First-principles data

Calculations on HZnOF (Pmn21) with SevenNet-0 (machine-learned potential) yield a V/N of 9.5 Å^3/atom. In experiments on HZnOF (Pnma), the volume is 9.38 Å³/atom (diffraction). Calculations on GaCoV3Te8 (R3m) with r2SCAN (remark: doubtful: the cell's symmetry or starting geometry may have kept it from a lower structure) yield a D(E) averaged from about 0.4 eV below to about 0.4 eV above EF of 0.306 states/eV per atom, a spin polarization near EF of 61.13 % and a maximum atom-resolved spin moment of 1.738 μB. With HSE06+D3, we obtain for MnO3Cl (Cmc21) (external pressure of 2 GPa) an a of 6.852 Å, a unit-cell parameter b of 9.840 Å, a unit-cell parameter c of 4.824 Å, a crystal density of 2.826 g/cm^3, a mean distance to the closest neighbouring atom of 1.654 Å and a shortest Cl nearest-neighbour distance of 2.068 Å. When MnO3Cl (Cmc21) is measured, a = 7.154, b = 10.083, c = 5.009 Å (single crystal, single-crystal X-ray diffraction, on the paper's own axes). Calculations on Cu9InSn2 (P-6m2) with PBEsol yield a crystal density of 8.634 g/cm^3, a mean distance to the closest neighbouring atom of 2.554 Å, an a of 2.915 Å, a unit-cell parameter c of 24.15 Å and a mean bond length between the Cu site and its 12 nearest neighbours of 2.747 Å. Calculations on NbHf2AlO8 (I-4m2) (biaxial ε∥ = -0.8%, (001) plane) with r2SCAN yield a V/N of 11.9 Å^3/atom. Calculations on oxammite (C2H10N2O5) with rVV10 yield a V/N of 8.1 Å^3/atom. As measured, it has a volume of 8.30 Å³/atom (diffraction). Calculations on ordered InP0.6As0.4 (C2) with PET-MAD-S 1.6 (machine-learned potential) yield a frequency of the lowest Γ-point optical mode (negative values denote imaginary frequencies) of 67.46 cm-1. Calculations on Ag2SiSeTe2 (Cmc21) with PBEsol yield a formation energy of -0.08 eV atom⁻¹. Calculations on Sn4AuNi2 (R-3m) (external pressure of 16 GPa) with r2SCAN yield an a of 4.074 Å, a unit-cell parameter c of 25.66 Å, a crystal density of 10.66 g/cm^3, a mean distance to the closest neighbouring atom of 2.540 Å, a shortest Ni nearest-neighbour distance of 2.502 Å and a longest center-to-vertex distance in the Ni coordination polyhedron of 2.608 Å. Experimentally, Sn4AuNi2 (R-3m) at ambient pressure has a = 4.226 Å (diffraction). Calculations on VW3Se8 (P-6m2) (biaxial ε∥ = +0.8%, (10-10) plane) with rev-vdW-DF2 yield a unit-cell parameter c of 26.25 Å, a crystal density of 8.181 g/cm^3, a mean distance to the closest neighbouring atom of 2.531 Å, a shortest V nearest-neighbour distance of 2.489 Å, a longest center-to-vertex distance in the V coordination polyhedron of 2.496 Å and a strain along the (10-10) plane normal of -0.253 %. With LDA, we obtain for Bi3S4 (R-3m) (biaxial ε∥ = -1.6%, (0001) plane) a D(E) averaged from about 0.2 eV below to about 0.2 eV above EF of 0.409 states/eV per atom and an average in-plane normal stress (+ tensile, − compressive) of -1.194 GPa. Calculations on CdSb2 (I4122) with LDA (VWN) yield a D(E) averaged from about 0.2 eV below to about 0.2 eV above EF of 0.169 states/eV per atom. With MACE-MPA-0 (machine-learned potential), we obtain for Al4Cu3Ru (Cmmm) a V/N of 13.2 Å^3/atom. With r2SCAN, we obtain for PdCo7 (Imm2) a formation energy of 0.04 eV atom⁻¹. Calculations on PS2 (P-3m1) (on the lattice of AsS2) with rev-vdW-DF2 yield a D(E) averaged from about 0.2 eV below to about 0.2 eV above EF of 0.488 states/eV per atom, a ⟨vF⟩ of 5.054 10⁵ m/s, a Hill-averaged shear modulus GH of 15.74 GPa, a polycrystalline Young's modulus (Hill) of 38.24 GPa, an elastic modulus C11 of 87.82 GPa and an elastic modulus C12 of 36.42 GPa. With HSE06, we obtain for orthopyroxene magnesium metagermanate a longest center-to-vertex distance in the O coordination polyhedron of 1.803 Å.